crystal	symmetry	system	experiment	functional	cell volume per atom [Å³/atom]
anatase TiO2	I41/amd, tetragonal	P = 7.5 GPa	TiO2 (I41/amd) at ambient pressure: volume 12.01 Å³/atom (diffraction)	LDA	11
zinc blende HgSe	-	P = 2 GPa	HgSe (F-43m) at ambient pressure: volume 27.98 Å³/atom (diffraction)	PBE+D4	29
ZrSnO4	I41/amd, tetragonal	-	-	PBEsol	13
In3AlN4	R-3m	-	-	PBEsol	11
zinc blende CdS	F-43m, cubic	-	volume 24.81 Å³/atom (diffraction)	SCAN	25
shandite-type Ni3Sn2S2	-	under uniaxial strain of -1.2% in the [0001] direction	unstrained Ni3Sn2S2 (R-3m): volume 16.25 Å³/atom (diffraction)	r2SCAN	16
ZnO	-	under biaxial strain of +2.4% in the (0001) plane	unstrained ZnO (P63mc): volume 11.90 Å³/atom (293 K, diffraction)	WC	12
3C-SiC	F-43m	at 15 GPa	SiC (F-43m) at ambient pressure: volume 10.35 Å³/atom (diffraction)	PBEsol	10